Computed values

Compound, Space group, System, Method, Remark, Theoretical VBM–CBM gap [eV], expt.
tetragonal Ir4Pt5(100) surface, I4/mmm, 16.5 Å thin film, HSE06, -, 0.00, -
rhombohedral CaHgBr2(11-20) surface, R-3m, 10.4 Å thin film, HSE06, -, 3.61, -
orthorhombic SrCaSe2S2, Pnc2, -, vdW-DF-cx, -, 0.68, -
tetragonal trititanium aluminide(100) surface, I4/mmm, 3.9 Å thin film, HSE12s, -, 0.00, "bulk Ti3Al (P63/mmc): band gap 0 eV (metallic, no gap)"
monoclinic Sn3PbO8, Pm, -, sX-LDA, -, 1.64, -
monoclinic Cs7NaTe8, Cm, -, evGW0@PBEsol, -, 2.28, -
W5Mo4, -, "(100)-cut slab, thickness of about 9 Å, with substitution of the outermost W by Co", PBEsol, -, 0.00, -
hexagonal CaZnIn(10-10) surface, P-62m, 6.3 Å thin film, HSE06, -, 0.00, -
monoclinic IrCo5(010) surface, Cm, 7.6 Å thin film, HSE06, -, 0.00, -
tetragonal MoRuAl(110) surface, I4mm, 8.3 Å thin film, HSE12s, -, 0.00, -
La3NiSi3, Imm2, "(010) surface, 8.7 Å film", r²SCAN+rVV10, -, 0.00, -
hexagonal LaB2C6, P6/mmm, -, WC, -, 0.00, -
monoclinic Hf5TaC6, C2/m, -, HSEsol, -, 0.00, -
tetragonal Cu5Zn2Al(100) surface, I4/mmm, 3.7 Å thin film, HSE06, -, 0.00, -
monoclinic CaLa2HfO6, P2_1/c, -, HSE06, -, 6.41, -
AgCu3, -, "(110)-cut slab, ~8 Å slab cut parallel to {100} of the cubic parent structure, with Pt occupying the outermost Ag sites", r2SCAN, -, 0.00, -
K2HgTe2, C2/m, "(010) surface, 14.1 Å film", HISS, -, 2.73, -
RhAs, -, "(100) film, about 11 Å thick", HSE06, -, 0.00, -
cubic GeC2N4, Pn-3m, -, HSE06, -, 5.69, -
orthorhombic Mg2LaPd(010) surface, Cmcm, 10.4 Å thin film, optB88-vdW, -, 0.00, -
tetragonal Ti5MoZn4(110) surface, P4/mmm, 4.5 Å thin film, HSE06, -, 0.00, -
tetragonal U2RhC2(001) surface, I4/mmm, 18.5 Å thin film, PBEsol+SOC, doubtful, 0.00, "bulk U2RhC2 (I4/mmm): band gap 0 eV (a metal, no gap)"
monoclinic Fr2Na3Br5, C2/m, -, r2SCAN, -, 4.39, -
tetragonal ScNiC2(100) surface, P4/nmm, 10.0 Å thin film, HSE06, -, 0.00, -
tetragonal scheelite BiVO4, I41/a, "(101) surface, 4.7 Å film", HISS, -, 5.11, -
orthorhombic ScCu2Si(001) surface, Cmcm, 9.5 Å thin film, HISS, -, 0.00, -
Pt4AgCu5, P4/mmm, "(101) surface, 10.8 Å film", HSE06, -, 0.00, -
tetragonal Zr4AuAs(101) surface, P4/mcc, 6.3 Å thin film, r²SCAN+SOC, -, 0.00, -
tetragonal Hf3Sc3Ru4Ga2, I4/mmm, -, HISS, -, 0.00, -
tetragonal Na4OBr2, I4/mmm, -, HSE06@PBE, -, 3.60, -
ErAg2In, Fm-3m, "(110) surface, 7.3 Å film", r2SCAN, -, 0.00, -
tetragonal ScGeSe(100) surface, P4/nmm, 7.3 Å thin film, HSE06, -, 0.59, -